compound	symmetry	expt.	functional	remark	heat of formation [eV per atom]
ZrNb3C2N2	Pm	-	PBE	doubtful: it includes the strain energy of another functional's geometry	-0.81
K2PdBr4	P4/mmm	formation enthalpy -908.8 kJ/mol, or -1.346 eV/atom	PBE	-	-1.27
Fe12Ni11C6	Fm-3m	-	PBE	-	0.11
In3As2Sb	I-4m2	-	PBEsol	-	-0.13
MgSnN2	R3m	-	PBE	-	-0.22
Ni4Zn2Ga7	C2/m	-	PBE	-	-0.25
Ag3Sn	P-6m2	Ag3Sn (Pmmn): formation enthalpy -18.76 kJ/mol (298.15 K, solid-state EMF at 327-427 K)	PBE	doubtful: it includes the strain energy of another functional's geometry	0.15
CdSnSi2O7	C2	-	r2SCAN	doubtful: it includes the strain energy of another functional's geometry	-2.44
LaTaO4	P-4m2	-	r2SCAN	-	-3.20
SrPbH4	P4/nmm	-	LAK	doubtful: it includes the strain energy of another functional's geometry	-0.19
CdB2TiO6	R-3	-	PBEsol	-	-2.44
C3Si	P63mc	-	revPBE	doubtful: it includes the strain energy of another functional's geometry	0.45
PdPtCo2O4	C2/m	-	revPBE	doubtful: it includes the strain energy of another functional's geometry	-0.71
Ba2OsCdC6	Fm-3m	-	LDA	doubtful: it includes the strain energy of another functional's geometry	1.67
Zr2Ti4NbN7	R-3m	-	LDA	doubtful: it includes the strain energy of another functional's geometry	-2.25
Na2TaNbO6	P4/mmm	-	PBEsol	-	-2.63
Co2Ag2AlAs	P3m1	-	PET-OMat-S (machine-learned potential)	-	0.05
WMoCo6	P-6m2	-	MACE-MPA-0 (machine-learned potential)	-	-0.06
Y2Al3N5	Immm	-	LDA	doubtful: it includes the strain energy of another functional's geometry	-1.46
TiCu	P-6m2	TiCu (P4/nmm): formation enthalpy -0.0995 eV/atom (powder, high-temperature calorimetry)	RPBE	-	0.12
Li3Mn3AgO6	P1	-	PBE+U	-	-1.83
V2W3N5	P-6m2	-	vdW-DF-cx	doubtful: it includes the strain energy of another functional's geometry	-1.00
PtAuCu2Zn4	Pmmm	-	WC	doubtful: it includes the strain energy of another functional's geometry	-0.23
AlTaO4	Cmmm	-	r2SCAN	-	-3.19